DFT results

Measurements on unstrained Nb3Au2 (I4/mmm) find a volume of 17.34 Å³/atom (diffraction). the Nb-Au compound Nb3Au2 (space group I4/mmm) ((001)-plane biaxial strain: -1.2%) was studied in MACE-MPA-0 (machine-learned potential), where its volume per atom equals 17.8 Å³ per atom.